First-principles data

| crystal | symmetry | case | theory | remark | volume [Å³/atom] | expt. |
|---|---|---|---|---|---|---|
| monoclinic Co₂SiO₄ | P2₁/c | - | PBE+U | - | 10.8 | Co2SiO4 (Pnma): volume 10.54 Å³/atom (diffraction) |
| Sr2TiRuO6 | I4/m | -0.5% biaxial strain in the (100) plane | PBE | - | 12.2 | - |
| 18R-ZnS | R3m | (0001)-plane biaxial strain: +1.5% | PBE | - | 20.6 | unstrained ZnS (4-layer polytype, P63mc): volume 19.81 Å³/atom (diffraction) |
| CsCuO | Cmcm | - | PBEsol | doubtful | 25.4 | volume 25.60 Å³/atom (diffraction) |